First-principles data

Task: estimate the hybrid DFT (HSE06) result for Sn2SbTe2 in R3m, no. 160.
Answer: calculated lowest direct bandgap 0.18 eV

Q: What does DFT (r2SCAN) give for a (13-41) slab of Fe3Ni in R-3m, no. 166?
A: The surface energy per unit area is 2.57 J m⁻².

Task: estimate the r2SCAN+rVV10 result for a (041) slab of YCrB4 in Pbam, no. 55.
Answer: surface energy per unit area 2.86 J m⁻²

Task: estimate the DFT (r2SCAN) result for Fe2OsTe6 in P-31m, no. 162.
Answer: crystal density 8.96 g/cm^3, formation energy with respect to competing phases 78 meV/atom and atomization energy per atom 3.48 eV per atom

Task: estimate the DFT (r2SCAN) result for Y3As2Se in Immm, no. 71.
Answer: crystal density 5.62 g/cm^3, formation energy with respect to competing phases -7 meV/atom, atomization energy per atom 5.39 eV per atom and N(EF) 0.26 per eV per atom

Q: What does hybrid DFT (HSE06) give for LuN in Fm-3m?
A: The calculated lowest direct bandgap is 1.63 eV, the crystal density is 11.66 g/cm^3 and the formation energy with respect to competing phases is -668 meV/atom.
Experimentally, LuN (Fm-3m) has a smallest direct gap of 1.6 eV (optical interband edge) and a density of 11.6 g/cm³.

Task: estimate the DFT-PBEsol result for a (10-13) slab of YMgAl in P6_3/mmc, no. 194.
Answer: workfunction 3.42 eV

Q: What does DFT (r2SCAN) give for Be2Al2O5 in Cm, no. 8?
A: The formation energy is -3.02 eV per atom.